{"compound": "Be4SO3", "space_group": "Amm2", "system": "-2% biaxial strain in the (001) plane", "method": "GGA-PBEsol", "atomic volume [Å³ per atom]": 8.6}
{"compound": "Hg2ZnSeTe2", "space_group": "Imm2", "system": "-2.4% uniaxial strain along [100]", "method": "HSE", "calculated min. direct gap [eV]": 0.252, "E_strain [meV per atom]": 2.943, "axial stress under uniaxial loading (tensile positive) [GPa]": -1.264}
{"compound": "ZnSnSb2 (zinc tin antimonide)", "space_group": "I-42d, tetragonal", "method": "LDA", "atomic volume [Å³ per atom]": 30.1}
{"compound": "Sr3LaFe4C4", "space_group": "I4mm", "system": "on the lattice of Ca3LaFe4C4", "method": "MACE-MPA-0 (machine-learned potential)", "lowest optical phonon frequency at Γ (imaginary shown as negative) [1/cm]": 54.93}
{"compound": "SiGeO4", "space_group": "Cc, monoclinic", "method": "GGA-PBEsol", "total (electronic + ionic) dielectric constant": 4.6}
{"compound": "V5Pt3", "space_group": "P-4m2, tetragonal", "method": "PET-MAD-S 1.6 (machine-learned potential)", "elastic modulus C44 [GPa]": 42.11, "isotropic Poisson ratio (VRH)": 0.359, "polycrystalline longitudinal elastic wave velocity vl [km/s]": 5.027, "speed of sound (shear waves, polycrystal) [km/s]": 2.354, "elastic Debye temperature θD [K]": 327.6}
{"compound": "Zn2SSe", "space_group": "I-42d, tetragonal", "system": "biaxial ε∥ = -1%, (110) plane", "method": "r²SCAN", "atomic volume [Å³ per atom]": 20.8}
{"compound": "TaPd5", "space_group": "C2/m, monoclinic", "method": "r2SCAN+rVV10", "atomic volume [Å³ per atom]": 14.9}
{"compound": "ZnCN2 (zinc carbodiimide)", "space_group": "R-3m, rhombohedral", "system": "biaxial ε∥ = -1.6%, (11-20) plane", "method": "r²SCAN", "atomic volume [Å³ per atom]": 10.5, "measured": "unstrained ZnCN2 (I-42d): volume 13.16 Å³/atom (293 K, diffraction)"}
{"compound": "Mg5SSeTe3", "space_group": "R3m, rhombohedral", "system": "+0.8% uniaxial deformation along [0001]", "method": "r²SCAN", "E_strain [meV per atom]": 0.355, "axial stress under uniaxial loading (tensile positive) [GPa]": 0.479}
{"compound": "Ir2AgAuSn8", "space_group": "I4/mmm, tetragonal", "system": "strained +4.5% in shear between [001] and [100]", "method": "r²SCAN", "calculated energy gap [eV]": 0.00}
{"compound": "ScInAl2N4", "space_group": "R-3m, rhombohedral", "method": "GGA-PBEsol", "bulk modulus B [GPa]": 224}
{"compound": "Pb2AlTaO6", "space_group": "Pmm2, orthorhombic", "method": "HISS", "calculated energy gap [eV]": 3.31}
{"compound": "RbIn2BiI6", "space_group": "R3, rhombohedral", "method": "vdW-DF3-opt2", "conduction-band effective mass [m_0]": 1.43}
{"compound": "AlSe (aluminium monoselenide)", "space_group": "R-3m, rhombohedral", "method": "HSE06+D3(BJ)", "E_f [eV per atom]": -0.78}
{"compound": "BaAs3", "space_group": "C2/m, monoclinic", "system": "under biaxial strain of +1.6% in the (001) plane, other dimensions fixed", "method": "HSE", "remark": "doubtful", "calculated min. direct gap [eV]": 0.289}